Simulation summary

* HgCl (I4/mmm): rev-vdW-DF2 (remark: without LO-TO splitting) maximum zone-center phonon frequency (no LO-TO splitting) 258 cm⁻¹; vs measured: highest zone-centre phonon 275 cm⁻¹ (Raman scattering)
* rock-salt SnTe (Fm-3m): PBE+D3 (remark: without LO-TO splitting) maximum zone-center phonon frequency (no LO-TO splitting) 35 cm⁻¹; vs measured: zone-centre TO phonon 3.2 meV (rock salt, 4 K)
* cubic ZrO2 (Fm-3m): PET-OMAD, harmonic, on a structure that the potential relaxed and DFT didn't (remark: without LO-TO splitting) maximum zone-center phonon frequency (no LO-TO splitting) 562 cm⁻¹; vs measured: ZrO2 (monoclinic, P21/c): highest zone-centre phonon 757 cm⁻¹ (highest Raman-active mode, Raman spectroscopy)
* CoTiO3 (R-3): rVV10 (remark: without LO-TO splitting) maximum zone-center phonon frequency (no LO-TO splitting) 636 cm⁻¹; vs measured: highest zone-centre phonon 695 cm⁻¹ (powder, Raman spectroscopy)
* rock-salt PbSe (Fm-3m): optB88-vdW (remark: without LO-TO splitting) maximum zone-center phonon frequency (no LO-TO splitting) 42 cm⁻¹; vs measured: zone-centre TO phonon 44 cm⁻¹ (300 K)
* zinc-blende aluminum nitride: r²SCAN (remark: without LO-TO splitting) maximum zone-center phonon frequency (no LO-TO splitting) 664 cm⁻¹; vs measured: AlN (F-43m): highest zone-centre phonon 646 cm⁻¹ (film, infrared spectroscopic ellipsometry)
* thulium phosphate (#141): MS2 (remark: without LO-TO splitting) maximum zone-center phonon frequency (no LO-TO splitting) 1062 cm⁻¹; vs measured: highest zone-centre phonon 1065 cm⁻¹ (single crystal, 295 K, polarised Raman scattering)
* inverse spinel magnesium ferrite (#74): revPBE+D3 (remark: D3 may have made this false; without LO-TO splitting) maximum zone-center phonon frequency (no LO-TO splitting) 629 cm⁻¹
* tellurantimony (antimony telluride): RPBE (remark: it relaxed far from the starting structure; without LO-TO splitting) maximum zone-center phonon frequency (no LO-TO splitting) 163 cm⁻¹; vs measured: highest zone-centre phonon 165 cm⁻¹ (rhombohedral, Raman spectroscopy)
* cubic strontium fluoride (#225): AM05 (remark: without LO-TO splitting) maximum zone-center phonon frequency (no LO-TO splitting) 275 cm⁻¹; vs measured: highest zone-centre phonon 383 cm⁻¹ (fluorite, 300 K)
* cadmium telluride: MS2 (remark: without LO-TO splitting) maximum zone-center phonon frequency (no LO-TO splitting) 137 cm⁻¹; vs measured: highest zone-centre phonon 141 cm⁻¹ (Raman scattering)
* NaCl-type sodium iodide: r²SCAN0 (remark: without LO-TO splitting) maximum zone-center phonon frequency (no LO-TO splitting) 115 cm⁻¹; vs measured: NaI (Fm-3m): highest zone-centre phonon 115 cm⁻¹ (film, far-infrared transmission)